{"compound": "BeGaAsTe", "space_group": "R3m", "method": "r2SCAN+rVV10", "energy of formation [eV/atom]": -0.4}
{"compound": "tetragonal PbO (lead monoxide)", "space_group": "P4/nmm, tetragonal", "method": "r²SCAN", "bulk modulus [GPa]": 24, "measured": "bulk modulus = 23.1 GPa (powder, high-pressure X-ray diffraction)"}
{"compound": "rhombohedral UB₆O₁₂", "space_group": "R3̄, rhombohedral", "method": "r²SCAN", "calculated band gap [eV]": 2.2}
{"compound": "orthorhombic mercury zinc beryllium telluride Hg₃Zn₂Be₅Te₁₀", "space_group": "C222, orthorhombic", "method": "r²SCAN", "bulk modulus [GPa]": 51}
{"compound": "Sn3Te", "space_group": "P4/mmm", "system": "(100) surface", "method": "r2SCAN+rVV10", "surface energy [J/m2]": 0.6}
{"compound": "monoclinic bismuth titanium tin oxide Bi₂Ti₅Sn₁₇O₄₈", "space_group": "C2/m, monoclinic", "method": "r2SCANh", "calculated band gap [eV]": 1.7}
{"compound": "orthorhombic SiSe₂ (silicon diselenide)", "space_group": "Ibam, orthorhombic", "system": "(010) surface", "method": "r²SCAN", "surface energy [J/m2]": 0.0}
{"compound": "beta-Y2Si2O7", "space_group": "C2/m", "system": "(111) surface", "method": "r²SCAN", "surface energy [J/m2]": 1.3}
{"compound": "La2ScAlO6", "space_group": "P21/c", "method": "r²SCAN", "energy of formation [eV/atom]": -3.7}
{"compound": "Ga4Ti7O16", "space_group": "R-3m", "method": "r²SCAN", "volume [Å³/atom]": 11}
{"compound": "CaPd3N", "space_group": "Pm-3m", "method": "r²SCAN", "density [g/cm³]": 8.06, "energy above competing phases [meV/atom]": 210, "states at Fermi level [per eV per atom]": 0.61}
{"compound": "monoclinic magnesium iron tantalum oxide Mg₂FeTa₂O₈", "space_group": "C2/c, monoclinic", "method": "r2SCAN+U", "bulk modulus [GPa]": 146}
{"compound": "TlAgMgCdSe4", "space_group": "P2221", "system": "(010) surface", "method": "r²SCAN", "ionization energy [eV]": 5.2}
{"compound": "rhombohedral La₅Ni₂PtGa₂Si₃BrF", "space_group": "R3m, rhombohedral", "method": "r2SCAN+rVV10", "energy of formation [eV/atom]": -1.3}
{"compound": "cubic TaO (tantalum monoxide)", "space_group": "Pm3̄m, cubic", "system": "(100) surface", "method": "r²SCAN", "surface energy [J/m2]": 1.8}
{"compound": "orthorhombic YOCl (yttrium oxychloride)", "space_group": "Pmmn, orthorhombic", "system": "V_O", "method": "the study of a defect in DD-RSH-CAM (with r2SCAN+rVV10's lattice and size correction)", "anion vacancy's donor level below the conduction-band bottom, by DD-RSH-CAM [eV]": 3.25, "defect's acceptor level by DD-RSH-CAM, above the valence-band top [eV]": 7.12, "defect's deepest level by DD-RSH-CAM, from the nearer band edge [eV]": 4.02}